- Na2UO3 (C2/m): CHGNet 0.3.0 (machine-learned potential) volume per atom 14.5 A^3/atom
- Ni6InGaN (F-43m): MACE-MPA-0 (machine-learned potential) volume per atom 11.7 A^3/atom
- La2Lu4IrTe2 (Amm2): vdW-DF2 volume per atom 30.8 A^3/atom
- ordered Mg0.25Cd0.25Hg0.5Te0.125Se0.875 (I4mm): PBEsol volume per atom 22.9 A^3/atom
- iridium (R-3m): PBEsol volume per atom 14.1 A^3/atom; vs experiment: Ir (Fm-3m): volume 14.15 Å³/atom (diffraction)
- Sb6S2Se2Te5 (C2/m): r²SCAN+D3(BJ) volume per atom 30.1 A^3/atom
- Au2SeCl2 (P-1): r²SCAN+D3(BJ) volume per atom 23.3 A^3/atom
- TiNi3 (I4/mmm): r2SCAN volume per atom 11.5 A^3/atom; vs experiment: TiNi3 (P63/mmc): volume 11.67 Å³/atom (diffraction)